Relaxed structures from a DFT study of K on Al's site in MgAl2O4 (Fd-3m)

They can include metastable forms and reference structures, such as a clean host or a free molecule. Learned potentials proposed many of the starting structures, and made any amorphous part.

A periodic cell (Al23KMg12O48, charge +2), relaxed in DD-RSH-CAM with forces of up to 0.11 eV/Å left:
84
Lattice="-8.0847 -4.0424 4.0424 -4.0424 4.0424 8.0847 -4.0424 8.0847 -4.0424" pbc="T T T"
O -5.854 6.149 -1.933
Al -3.955 6.217 -1.853
O -3.832 4.241 -1.69
O -9.972 3.902 -0.109
O -5.967 7.947 -0.13
Al -2.018 2.03 -0.002
Al -8.052 4.041 -0.031
O -7.961 5.903 0.001
Al -6.056 6.061 0.003
O -4.152 6.208 -0.041
O -3.919 1.893 0.119
O -6.165 4.182 0.126
Mg -7.049 0.989 1.02
Mg -11.14 5.031 0.962
Mg -7.087 9.083 0.989
Al -8.118 6.059 1.839
O -3.911 0.092 1.897
O -2.137 1.908 1.896
O -7.974 4.18 1.888
O -6.212 5.981 1.905
O -8.311 7.864 1.861
Al -9.925 0.04 2.039
Al -2.022 0.019 2.01
O -10.192 1.955 1.959
Al -4.034 2.021 2.022
Al -6.054 4.063 2.027
O -5.941 2.151 2.113
O -4.153 3.937 2.128
O -10.042 6.127 2.108
O -8.118 -0.119 2.175
O -12.235 3.977 2.177
Mg -5.061 -0.993 3.007
Mg -5.03 7.083 3.046
Mg -9.045 3.051 3.057
O -8.289 5.79 3.835
O -10.436 7.883 3.834
O -8.21 -1.919 3.911
O -9.969 -0.098 3.924
O -4.153 2.135 3.911
O -5.932 3.922 3.924
Al -8.077 -0.002 4.036
Al -6.053 2.023 4.007
Al -4.02 4.041 4.021
Al -10.273 5.907 3.957
O -6.216 0.116 4.077
Al -12.193 4.041 4.11
O -7.952 1.916 4.169
O -10.26 4.104 4.152
O -12.084 5.916 4.153
K -8.207 8.083 4.166
O -7.876 10.377 4.247
O -5.902 8.302 4.27
Mg -11.092 1.005 5.081
Mg -6.974 4.96 5.133
Mg -11.249 9.214 5.172
Al -6.08 -0.043 5.884
O -7.965 0.095 5.928
O -6.158 1.866 5.945
O -3.923 4.16 5.933
O -10.193 5.975 5.855
O -11.996 4.177 5.968
Al -8.081 2.01 6.062
Al -10.094 4.02 6.065
Al -12.129 6.063 6.058
Al -14.153 8.061 6.056
O -9.979 2.132 6.181
O -8.184 3.918 6.179
O -14.031 6.143 6.214
O -5.944 6.216 6.159
O -12.251 7.942 6.166
Mg -5.131 3.122 6.976
Mg -9.122 -1.008 7.051
Mg -9.213 6.953 7.208
O -8.202 2.147 7.963
O -9.98 3.947 7.955
O -12.127 6.221 7.962
Al -10.106 2.018 8.078
Al -8.085 4.041 8.087
Al -13.965 6.065 8.119
O -10.211 0.103 8.197
O -11.994 1.905 8.196
O -6.177 4.163 8.185
O -10.197 1.888 9.984
Al -12.091 2.016 10.097

A periodic cell (Al23KMg12O48, charge +1, net moment 3 μB), relaxed in DD-RSH-CAM with forces of up to 0.12 eV/Å left:
84
Lattice="-8.0847 -4.0424 4.0424 -4.0424 4.0424 8.0847 -4.0424 8.0847 -4.0424" pbc="T T T"
Al -3.996 6.099 -1.98
Al -6.067 8.07 -2.023
O -5.929 6.162 -1.923
O -9.909 4.023 -0.135
Al -8.03 4.032 -0.076
O -5.986 7.946 -0.112
Al -2.022 2.014 0.026
O -7.961 5.922 0.042
Al -6.055 6.064 -0.028
O -4.174 6.226 -0.038
O -3.929 1.905 0.123
O -6.162 4.171 0.122
Mg -6.972 9.214 0.895
Mg -7.07 1.021 1.021
Mg -11.174 4.981 0.975
O -8.293 7.874 1.71
O -3.933 0.11 1.909
O -2.149 1.897 1.924
O -7.967 4.098 1.862
Al -8.168 5.897 1.852
O -6.264 5.965 1.931
O -10.13 1.958 1.964
Al -4.047 2.022 2.013
Al -6.06 4.022 2.023
O -5.944 2.131 2.143
O -4.168 3.951 2.136
O -10.02 6.113 2.076
O -8.183 -0.102 2.17
Al -10.078 0.07 2.201
O -12.259 3.958 2.202
Mg -4.932 6.963 2.918
Mg -5.068 -1.013 3.003
Mg -9.059 3.058 3.089
O -8.293 5.752 3.837
O -10.27 7.849 3.811
O -8.206 -1.926 3.918
O -4.161 2.15 3.917
O -5.942 3.918 3.932
O -9.936 -0.121 4.014
Al -4.037 4.044 4.042
Al -10.293 6.046 4.005
K -7.949 8.008 3.957
Al -8.079 -0.006 4.051
Al -6.056 2.013 4.055
Al -12.172 4.035 4.062
O -6.186 0.097 4.165
O -7.944 1.92 4.179
O -10.24 4.175 4.158
O -12.127 5.904 4.174
O -7.83 10.308 4.269
Mg -11.119 1.004 5.04
Mg -11.119 9.087 5.023
Mg -6.967 4.94 5.172
O -8.039 0.116 5.911
O -3.941 4.165 5.945
O -10.222 5.977 5.918
O -6.168 1.877 5.977
O -12.006 4.178 5.959
Al -6.23 -0.044 6.051
Al -8.104 2.025 6.073
Al -10.105 4.064 6.068
Al -12.141 6.066 6.074
O -12.236 7.956 6.142
O -10.012 2.15 6.178
O -8.208 3.922 6.193
O -14.054 6.184 6.23
O -5.958 6.225 6.179
O -7.841 8.307 6.252
Mg -9.113 -0.998 7.064
Mg -5.03 3.037 7.106
Mg -9.073 7.093 7.085
O -8.215 2.137 7.968
O -10.001 3.941 7.97
O -12.214 6.205 7.964
Al -10.105 2.026 8.084
Al -8.095 4.042 8.101
O -10.227 0.104 8.2
O -12.009 1.896 8.2
O -6.187 4.161 8.194
Al -14.11 6.252 8.161
O -13.816 4.248 8.29
O -10.226 1.916 9.976
Al -10.104 0.026 10.095
Al -12.127 2.027 10.108

A periodic cell (Al23KMg12O48, charge -1, atomic moments summing to 0.9 μB), relaxed in HSE06 with forces of up to 0.16 eV/Å left:
84
Lattice="-8.0847 -4.0424 4.0424 -4.0424 4.0424 8.0847 -4.0424 8.0847 -4.0424" pbc="T T T"
Al -3.97 6.164 -1.962
Al -6.068 8.081 -2.008
O -5.924 6.165 -1.93
O -3.788 4.299 -1.77
O -9.895 3.998 -0.153
Al -8.022 4.041 -0.062
O -6.003 7.959 -0.095
Al -2.02 2.022 -0.004
O -7.939 5.904 0.037
Al -6.061 6.062 -0.001
O -4.183 6.22 -0.039
O -3.928 1.904 0.113
O -6.119 4.165 0.092
Mg -11.182 4.917 0.942
Mg -7.092 1.018 1.009
Mg -7.09 9.101 1.005
O -7.93 4.083 1.81
O -8.333 7.826 1.77
O -3.936 0.102 1.914
O -2.142 1.911 1.914
O -6.199 5.959 1.927
O -10.119 2.009 2.004
Al -4.04 2.019 2.02
Al -6.054 4.043 2.006
Al -8.152 5.96 1.96
O -10.088 6.072 2.036
Al -10.03 0.087 2.093
O -5.938 2.129 2.126
O -4.144 3.937 2.126
O -8.14 -0.115 2.179
O -12.277 3.998 2.229
Mg -5.047 7.066 3.049
Mg -5.05 -1.021 3.051
Mg -9.025 3.166 3.098
O -8.333 5.758 3.79
O -10.354 7.826 3.79
O -8.208 -1.951 3.915
O -4.152 2.136 3.926
O -5.936 3.923 3.929
O -9.944 -0.115 3.984
Al -8.082 -0.002 4.041
Al -6.061 2.018 4.044
Al -4.033 4.041 4.034
Al -10.164 5.96 3.972
K -8.08 8.081 4.044
O -6.221 0.112 4.099
Al -12.185 4.041 4.101
O -7.957 1.947 4.167
O -10.313 4.083 4.193
O -12.086 5.904 4.185
O -7.831 10.405 4.292
Mg -11.114 1.017 5.031
Mg -7.085 5.03 5.039
Mg -11.119 9.101 5.034
O -8.025 0.112 5.903
O -3.929 4.158 5.938
O -10.196 5.959 5.925
Al -6.134 -0.089 5.99
O -6.152 1.878 5.972
O -12.031 4.165 6.005
Al -8.08 2.018 6.063
Al -10.118 4.043 6.069
Al -12.125 6.062 6.062
O -12.218 7.959 6.12
Al -14.132 8.081 6.056
O -9.998 2.129 6.185
O -8.194 3.923 6.188
O -14.053 6.165 6.2
O -5.97 6.204 6.153
Mg -9.073 -1.021 7.073
Mg -5.038 3.051 7.086
Mg -9.075 7.066 7.077
O -12.163 6.22 7.94
O -8.198 2.136 7.971
O -9.998 3.937 7.979
Al -10.104 2.02 8.083
Al -8.09 4.041 8.091
O -10.21 0.103 8.188
O -12.01 1.904 8.196
O -6.186 4.159 8.195
Al -14.086 6.164 8.153
O -13.894 4.299 8.336
O -10.209 1.91 9.982
Al -12.127 2.022 10.104

A periodic cell (Al23KMg12O48, charge -2), relaxed in HSE06 with forces of up to 0.11 eV/Å left:
84
Lattice="-8.0847 -4.0424 4.0424 -4.0424 4.0424 8.0847 -4.0424 8.0847 -4.0424" pbc="T T T"
Al -6.067 8.076 -2.003
Al -3.966 6.133 -1.945
O -5.931 6.164 -1.932
O -3.781 4.307 -1.739
O -9.892 3.987 -0.158
Al -8.018 4.041 -0.067
O -6.01 7.959 -0.098
Al -2.016 2.022 -0.002
O -7.931 5.888 0.016
Al -6.061 6.063 -0.001
O -4.192 6.238 -0.018
O -3.929 1.9 0.116
O -6.114 4.166 0.096
Mg -11.183 4.887 0.941
Mg -7.121 1.009 1.009
Mg -7.109 9.081 1.015
O -8.34 7.818 1.742
O -7.925 4.095 1.806
O -3.94 0.103 1.917
O -2.138 1.91 1.919
Al -8.156 5.991 1.943
O -6.192 5.961 1.93
O -10.11 2.03 2.014
Al -4.04 2.019 2.02
Al -6.055 4.048 2.001
O -10.096 6.053 2.026
Al -10.046 0.09 2.079
O -5.942 2.128 2.12
O -4.14 3.936 2.122
O -8.139 -0.13 2.196
O -12.281 3.986 2.232
Mg -5.052 -1.013 3.077
Mg -9.023 3.196 3.1
Mg -5.056 7.086 3.067
O -8.345 5.742 3.778
O -10.382 7.819 3.784
O -8.205 -1.972 3.918
O -4.152 2.14 3.923
O -5.935 3.928 3.926
O -9.927 -0.129 3.985
Al -8.082 -0.003 4.042
Al -6.064 2.016 4.042
Al -4.03 4.041 4.031
Al -10.18 5.992 3.967
K -8.081 8.079 4.044
O -6.237 0.126 4.099
Al -12.19 4.042 4.106
O -7.959 1.968 4.164
O -10.317 4.095 4.198
O -12.106 5.888 4.192
O -7.82 10.418 4.304
Mg -11.114 1.009 5.003
Mg -7.089 5.035 5.034
Mg -11.11 9.081 5.015
O -8.025 0.126 5.887
O -3.925 4.153 5.936
O -10.194 5.961 5.93
Al -6.117 -0.091 6.007
O -6.156 1.897 5.967
O -12.028 4.167 6.011
Al -8.081 2.017 6.059
Al -10.124 4.048 6.068
Al -12.125 6.063 6.063
O -12.221 7.96 6.114
Al -14.126 8.076 6.055
O -10.002 2.129 6.181
O -8.198 3.928 6.188
O -14.056 6.164 6.194
O -5.966 6.185 6.158
Mg -9.046 -1.013 7.072
Mg -5.031 3.044 7.091
Mg -9.058 7.086 7.068
O -12.142 6.237 7.932
O -8.2 2.14 7.971
O -10.001 3.936 7.983
Al -10.104 2.018 8.083
Al -8.091 4.041 8.093
O -10.206 0.102 8.183
O -12.008 1.9 8.195
O -6.187 4.153 8.199
Al -14.07 6.133 8.157
O -13.865 4.307 8.343
O -10.205 1.91 9.986
Al -12.126 2.022 10.107

A periodic cell (Al23KMg12O48, charge -1, atomic moments summing to 0.9 μB), relaxed in HSE06:
84
Lattice="-8.0847 -4.0424 4.0424 -4.0424 4.0424 8.0847 -4.0424 8.0847 -4.0424" pbc="T T T"
Al -3.992 6.128 -1.958
Al -6.069 8.078 -2.005
O -5.93 6.164 -1.93
O -3.794 4.299 -1.774
O -9.905 4.019 -0.152
Al -8.015 4.041 -0.066
O -5.999 7.962 -0.103
Al -2.023 2.015 0.008
O -7.932 5.881 0.013
Al -6.065 6.059 -0.011
O -4.189 6.229 -0.026
O -3.927 1.905 0.119
O -6.121 4.145 0.092
Mg -11.197 4.942 0.946
Mg -7.068 1.025 1.022
Mg -7.105 9.084 1
O -8.332 7.816 1.725
O -7.936 4.083 1.798
O -3.936 0.107 1.919
O -2.134 1.912 1.919
O -6.205 5.947 1.917
Al -8.168 5.981 1.935
O -10.113 2.004 1.989
Al -4.035 2.024 2.023
Al -6.059 4.039 2.003
O -10.097 6.069 2.036
O -8.19 -0.1 2.146
O -5.935 2.135 2.128
O -4.143 3.945 2.129
Al -10.079 0.093 2.181
O -12.274 3.98 2.215
Mg -4.991 6.993 2.975
Mg -5.042 -1.009 3.08
Mg -9.031 3.185 3.097
O -8.333 5.735 3.779
O -10.28 7.837 3.81
O -8.212 -1.936 3.899
O -4.149 2.143 3.924
O -5.936 3.929 3.929
O -9.932 -0.117 4.016
Al -6.063 2.021 4.046
Al -4.034 4.035 4.038
Al -10.158 5.99 3.975
K -7.98 8.038 4.002
Al -8.079 0.011 4.056
O -6.246 0.127 4.08
Al -12.184 4.044 4.089
O -7.968 1.959 4.167
O -10.317 4.093 4.2
O -12.09 5.904 4.186
O -7.833 10.377 4.29
Mg -11.118 1.021 5.03
Mg -7.09 5.022 5.043
Mg -11.098 9.072 5.026
O -8.005 0.121 5.913
O -3.933 4.161 5.943
O -10.204 5.953 5.941
Al -6.099 -0.083 6.007
O -6.154 1.891 5.96
O -12.032 4.168 6.004
Al -8.076 2.017 6.069
Al -10.114 4.047 6.073
Al -12.135 6.053 6.058
O -12.223 7.94 6.127
O -10.003 2.13 6.194
O -8.195 3.923 6.197
O -14.073 6.165 6.215
O -5.985 6.216 6.157
Mg -9.061 -1.012 7.074
Mg -5.039 3.036 7.087
Mg -9.057 7.077 7.06
O -8.192 2.131 7.982
O -9.996 3.936 7.988
O -12.203 6.188 7.955
Al -10.094 2.023 8.092
Al -8.086 4.038 8.098
O -10.207 0.105 8.193
O -12.007 1.9 8.2
O -6.179 4.157 8.195
Al -14.107 6.235 8.159
O -13.844 4.279 8.321
O -10.213 1.924 9.989
Al -10.094 0.007 10.093
Al -12.137 2.024 10.098

A periodic cell (Al23KMg12O48, atomic moments summing to 1.7 μB), relaxed in HSE06 with forces of up to 0.18 eV/Å left:
84
Lattice="-8.0847 -4.0424 4.0424 -4.0424 4.0424 8.0847 -4.0424 8.0847 -4.0424" pbc="T T T"
O -5.913 6.162 -1.928
Al -3.973 6.151 -1.937
O -3.805 4.282 -1.785
O -9.922 3.979 -0.138
Al -8.03 4.041 -0.054
O -5.989 7.956 -0.105
Al -2.024 2.021 0
O -7.952 5.909 0.039
Al -6.061 6.062 -0.001
O -4.171 6.215 -0.041
O -3.929 1.904 0.113
O -6.134 4.168 0.103
Mg -7.077 1.012 1.014
Mg -11.172 4.964 0.952
Mg -7.069 9.111 0.988
O -7.946 4.103 1.839
O -8.317 7.842 1.784
O -3.933 0.101 1.911
O -2.139 1.909 1.914
Al -8.15 5.973 1.934
O -6.21 5.963 1.926
Al -2.027 -0.002 2.025
O -10.136 1.993 1.988
Al -4.04 2.02 2.02
Al -6.053 4.041 2.015
Al -10.028 0.075 2.095
O -5.941 2.131 2.126
O -4.147 3.938 2.129
O -10.071 6.088 2.052
O -8.148 -0.112 2.172
O -12.261 3.979 2.202
Mg -5.055 -1.015 3.035
Mg -5.029 7.055 3.028
Mg -9.035 3.117 3.088
O -8.322 5.805 3.802
O -10.341 7.841 3.806
O -8.211 -1.938 3.913
O -4.151 2.136 3.927
O -5.942 3.926 3.933
O -9.952 -0.112 3.975
Al -8.082 -0.002 4.041
Al -6.056 2.018 4.04
Al -4.034 4.041 4.035
Al -10.191 5.974 3.974
K -8.081 8.083 4.043
O -6.212 0.108 4.108
Al -12.178 4.041 4.094
O -7.954 1.935 4.17
O -10.285 4.103 4.178
O -12.086 5.908 4.172
O -7.843 10.36 4.281
Mg -11.11 1.012 5.047
Mg -7.061 5.024 5.063
Mg -11.136 9.111 5.055
O -8.017 0.109 5.911
O -3.932 4.156 5.943
O -10.198 5.962 5.914
Al -6.137 -0.078 5.988
O -6.154 1.869 5.969
O -12.021 4.167 5.99
Al -8.084 2.018 6.067
Al -10.109 4.041 6.071
Al -12.125 6.062 6.062
O -12.229 7.956 6.135
O -9.997 2.131 6.183
O -8.191 3.926 6.182
O -14.052 6.162 6.21
O -5.968 6.213 6.156
Mg -9.088 -1.015 7.069
Mg -5.061 3.057 7.063
Mg -9.097 7.055 7.095
O -8.197 2.136 7.972
O -9.995 3.938 7.977
O -12.164 6.216 7.953
Al -10.103 2.02 8.083
Al -8.088 4.041 8.09
O -10.212 0.101 8.191
O -12.01 1.904 8.195
O -6.18 4.156 8.192
Al -14.06 6.15 8.151
O -13.908 4.283 8.319
O -10.21 1.909 9.984
Al -10.098 -0.002 10.096
Al -12.123 2.021 10.1

A periodic cell (Al23KMg12O48, charge +2, atomic moments summing to 3.4 μB), relaxed in HSE06:
84
Lattice="-8.0847 -4.0424 4.0424 -4.0424 4.0424 8.0847 -4.0424 8.0847 -4.0424" pbc="T T T"
O -5.891 6.148 -1.926
Al -3.98 6.137 -1.87
O -9.968 3.949 -0.111
Al -8.033 4.041 -0.051
O -5.967 7.952 -0.121
Al -2.029 2.025 0.005
O -7.969 5.915 0.024
Al -6.061 6.062 -0.001
O -4.154 6.209 -0.026
O -3.929 1.905 0.114
O -6.156 4.173 0.119
Mg -7.046 1.001 1.023
Mg -11.159 5.031 0.965
Mg -7.037 9.133 0.959
O -8.293 7.866 1.808
O -3.924 0.098 1.908
O -2.136 1.902 1.91
O -7.972 4.132 1.884
Al -8.142 5.986 1.868
O -6.231 5.976 1.924
Al -2.03 -0.002 2.009
O -10.166 1.959 1.958
Al -4.04 2.02 2.02
Al -6.05 4.042 2.031
Al -10.017 0.045 2.106
O -5.944 2.137 2.13
O -4.156 3.941 2.132
O -10.041 6.123 2.083
O -8.156 -0.102 2.155
O -12.235 3.949 2.156
Mg -5.064 -1.004 3.003
Mg -5.001 7.035 2.997
Mg -9.048 3.05 3.076
O -8.305 5.774 3.818
O -10.316 7.866 3.83
O -8.213 -1.917 3.91
O -4.151 2.135 3.925
O -5.941 3.92 3.937
O -9.968 -0.102 3.967
Al -8.082 -0.002 4.041
Al -6.051 2.014 4.034
Al -4.03 4.041 4.03
Al -10.255 5.986 3.981
K -8.081 8.082 4.043
O -6.196 0.099 4.115
Al -12.174 4.041 4.091
O -7.951 1.913 4.172
O -10.24 4.132 4.152
O -12.1 5.915 4.155
O -5.848 8.301 4.253
O -7.859 10.392 4.264
Mg -11.101 1.001 5.078
Mg -7 4.971 5.124
Mg -11.165 9.134 5.087
O -8.008 0.099 5.928
O -3.936 4.162 5.942
O -10.199 5.976 5.893
Al -6.148 -0.048 5.975
O -6.153 1.863 5.97
O -12.005 4.173 5.968
Al -8.089 2.014 6.073
Al -10.093 4.041 6.074
Al -12.125 6.062 6.063
O -9.994 2.137 6.179
O -8.187 3.92 6.183
O -14.05 6.148 6.232
O -5.969 6.218 6.155
O -12.245 7.952 6.157
O -7.87 8.301 6.276
Mg -5.122 3.111 7.001
Mg -9.12 -1.004 7.06
Mg -9.127 7.034 7.123
O -8.199 2.135 7.973
O -9.992 3.941 7.968
O -12.149 6.209 7.97
Al -10.104 2.019 8.083
Al -8.093 4.041 8.094
Al -13.993 6.136 8.144
O -10.216 0.098 8.199
O -12.009 1.905 8.194
O -6.182 4.162 8.188
O -10.213 1.902 9.988
Al -10.115 -0.003 10.093
Al -12.118 2.025 10.094

A periodic cell (Al23KMg12O48, charge +1, atomic moments summing to 2.6 μB), relaxed in HSE06 with forces of up to 0.14 eV/Å left:
84
Lattice="-8.0847 -4.0424 4.0424 -4.0424 4.0424 8.0847 -4.0424 8.0847 -4.0424" pbc="T T T"
O -5.906 6.158 -1.928
Al -3.981 6.152 -1.924
O -9.943 3.971 -0.126
O -5.974 7.954 -0.112
Al -2.025 2.021 0.001
Al -8.039 4.041 -0.044
O -7.96 5.921 0.044
Al -6.061 6.062 -0.001
O -4.163 6.204 -0.047
O -3.927 1.903 0.113
O -6.148 4.169 0.109
Mg -7.061 1.009 1.017
Mg -11.164 5.001 0.96
Mg -7.047 9.128 0.966
O -8.298 7.862 1.811
O -3.928 0.1 1.91
O -2.138 1.907 1.911
O -7.958 4.111 1.86
Al -8.141 5.97 1.921
O -6.216 5.966 1.927
Al -2.028 0.001 2.018
O -10.155 1.971 1.969
Al -4.04 2.02 2.02
Al -6.052 4.038 2.022
Al -10.021 0.06 2.103
O -5.942 2.132 2.128
O -4.151 3.939 2.13
O -10.052 6.111 2.072
O -8.155 -0.107 2.159
O -12.25 3.97 2.181
Mg -5.058 -1.012 3.019
Mg -5.008 7.04 3.008
Mg -9.043 3.08 3.081
O -8.305 5.844 3.818
O -10.312 7.862 3.826
O -8.212 -1.925 3.912
O -4.153 2.136 3.926
O -5.944 3.924 3.934
O -9.964 -0.107 3.969
Al -8.082 -0.002 4.041
Al -6.054 2.018 4.039
Al -4.033 4.041 4.035
Al -10.202 5.971 3.983
K -8.08 8.086 4.043
O -6.2 0.104 4.113
Al -12.169 4.041 4.085
O -7.953 1.921 4.17
O -10.264 4.111 4.167
O -12.079 5.92 4.165
O -5.852 8.306 4.257
O -7.859 10.323 4.265
Mg -11.107 1.009 5.062
Mg -7.043 5.008 5.081
Mg -11.157 9.128 5.076
O -8.011 0.103 5.923
O -3.934 4.158 5.945
O -10.198 5.966 5.908
Al -6.145 -0.063 5.979
O -6.151 1.863 5.972
O -12.014 4.169 5.975
Al -8.085 2.018 6.069
Al -10.101 4.039 6.072
Al -12.125 6.062 6.063
O -9.995 2.132 6.182
O -8.189 3.923 6.18
O -14.052 6.158 6.218
O -5.971 6.218 6.152
O -12.236 7.955 6.15
O -7.866 8.305 6.271
Mg -5.078 3.072 7.045
Mg -9.104 -1.013 7.066
Mg -9.115 7.04 7.115
O -8.198 2.136 7.971
O -9.994 3.939 7.972
O -12.171 6.204 7.961
Al -10.104 2.02 8.083
Al -8.089 4.041 8.09
Al -14.048 6.153 8.143
O -10.214 0.1 8.195
O -12.01 1.903 8.196
O -6.179 4.158 8.19
O -10.213 1.906 9.985
Al -10.106 0 10.095
Al -12.122 2.021 10.098

A periodic cell (Al23KMg12O48, charge -1, atomic moments summing to 0.9 μB), relaxed in DD-RSH-CAM with forces of up to 0.19 eV/Å left:
84
Lattice="-8.0847 -4.0424 4.0424 -4.0424 4.0424 8.0847 -4.0424 8.0847 -4.0424" pbc="T T T"
Al -3.971 6.122 -1.961
Al -6.069 8.071 -2.015
O -5.94 6.17 -1.915
O -9.88 3.985 -0.144
Al -8.019 4.038 -0.064
O -5.996 7.951 -0.101
Al -2.027 2.022 -0.006
Al -6.055 6.066 0.008
O -4.183 6.228 -0.026
O -3.94 1.91 0.111
O -6.135 4.182 0.108
O -7.956 5.932 0.086
Mg -6.981 9.199 0.925
Mg -7.116 1.002 1.006
Mg -11.174 4.904 0.953
O -8.309 7.864 1.7
O -7.923 4.059 1.826
O -3.941 0.105 1.908
O -2.157 1.906 1.921
O -6.226 5.957 1.944
O -10.116 2.007 2.017
Al -4.048 2.015 2.008
Al -6.046 4.028 2.014
Al -8.156 5.87 1.981
O -10.065 6.094 2.025
Al -10.056 0.081 2.066
O -5.935 2.111 2.136
O -4.153 3.93 2.136
O -8.134 -0.132 2.208
O -12.282 3.973 2.231
Mg -5.068 -1.029 3.027
Mg -9.035 3.135 3.115
Mg -5.035 7.088 3.063
O -8.334 5.787 3.786
O -10.349 7.829 3.786
O -8.209 -1.963 3.926
O -4.156 2.135 3.923
O -5.935 3.909 3.939
K -8.04 8.121 3.938
O -9.941 -0.132 3.97
Al -8.097 -0.013 4.035
Al -4.038 4.047 4.04
Al -10.168 6.004 3.987
Al -6.059 2.011 4.055
Al -12.17 4.036 4.095
O -6.199 0.1 4.155
O -7.945 1.936 4.177
O -10.303 4.118 4.191
O -12.102 5.893 4.183
O -7.813 10.419 4.298
Mg -11.117 1.003 5.019
Mg -7.086 5.039 5.041
Mg -11.11 9.084 5.016
O -8.059 0.116 5.886
O -3.928 4.157 5.938
O -10.204 5.965 5.92
Al -6.245 -0.091 6.035
O -6.159 1.858 5.983
O -12.02 4.173 5.992
Al -8.095 2.025 6.067
Al -10.122 4.05 6.068
Al -12.113 6.069 6.068
O -12.226 7.975 6.131
Al -14.131 8.088 6.067
O -10.004 2.129 6.184
O -8.198 3.917 6.186
O -14.031 6.179 6.214
O -5.954 6.19 6.165
O -7.842 8.339 6.252
Mg -9.077 -1.018 7.073
Mg -5.038 3.059 7.098
Mg -9.062 7.108 7.058
O -12.138 6.243 7.938
O -8.209 2.135 7.969
O -9.996 3.929 7.974
Al -10.11 2.015 8.08
Al -8.097 4.045 8.087
O -10.22 0.095 8.193
O -12.008 1.897 8.193
O -6.201 4.163 8.197
Al -14.059 6.136 8.178
O -13.85 4.308 8.342
O -10.217 1.904 9.973
Al -12.132 2.019 10.108

A periodic cell (Al23KMg12O48, charge -2), relaxed in DD-RSH-CAM with forces of up to 0.13 eV/Å left:
84
Lattice="-8.0847 -4.0424 4.0424 -4.0424 4.0424 8.0847 -4.0424 8.0847 -4.0424" pbc="T T T"
Al -6.066 8.073 -2.007
Al -3.957 6.123 -1.947
O -5.921 6.16 -1.925
O -3.768 4.302 -1.732
O -9.891 3.97 -0.159
Al -8.021 4.041 -0.062
O -6.002 7.954 -0.108
Al -2.016 2.02 -0.004
O -7.938 5.886 0.019
Al -6.062 6.062 -0.001
O -4.185 6.24 -0.021
O -3.929 1.901 0.118
O -6.12 4.17 0.105
Mg -11.18 4.888 0.943
Mg -7.116 1.008 1.01
Mg -7.107 9.072 1.007
O -8.352 7.822 1.737
O -7.924 4.111 1.806
O -3.936 0.106 1.908
O -2.144 1.91 1.914
Al -8.165 6 1.945
O -6.201 5.965 1.923
O -10.104 2.021 2.021
Al -4.04 2.019 2.02
Al -6.056 4.051 2.004
O -10.104 6.061 2.02
Al -10.042 0.091 2.082
O -5.936 2.129 2.125
O -4.143 3.933 2.131
O -8.141 -0.133 2.203
O -12.283 3.97 2.234
Mg -5.053 -1.011 3.072
Mg -9.027 3.196 3.097
Mg -5.047 7.094 3.066
O -8.35 5.753 3.774
O -10.389 7.822 3.77
O -8.207 -1.972 3.917
O -4.151 2.136 3.921
O -5.931 3.923 3.926
O -9.92 -0.133 3.983
Al -8.082 -0.001 4.042
Al -6.064 2.02 4.043
Al -4.033 4.04 4.034
Al -10.179 6 3.959
K -8.081 8.076 4.049
O -6.243 0.131 4.099
Al -12.186 4.041 4.103
O -7.958 1.97 4.166
O -10.318 4.111 4.2
O -12.105 5.886 4.185
O -7.817 10.408 4.307
Mg -11.113 1.008 5.008
Mg -7.094 5.033 5.03
Mg -11.117 9.072 5.017
O -8.024 0.131 5.88
O -3.926 4.159 5.931
O -10.2 5.965 5.922
Al -6.121 -0.092 6.002
O -6.163 1.894 5.96
O -12.018 4.17 6.004
Al -8.08 2.02 6.059
Al -10.119 4.051 6.067
Al -12.125 6.062 6.062
O -12.232 7.954 6.121
Al -14.131 8.073 6.058
O -9.998 2.129 6.187
O -8.197 3.923 6.193
O -14.049 6.16 6.202
O -5.959 6.188 6.165
Mg -9.051 -1.01 7.071
Mg -5.028 3.048 7.095
Mg -9.058 7.094 7.077
O -12.146 6.24 7.938
O -8.202 2.137 7.973
O -9.992 3.934 7.981
Al -10.103 2.02 8.083
Al -8.089 4.04 8.09
O -10.216 0.107 8.187
O -12.004 1.902 8.194
O -6.191 4.158 8.198
Al -14.072 6.123 8.166
O -13.858 4.302 8.356
O -10.209 1.91 9.979
Al -12.127 2.02 10.107
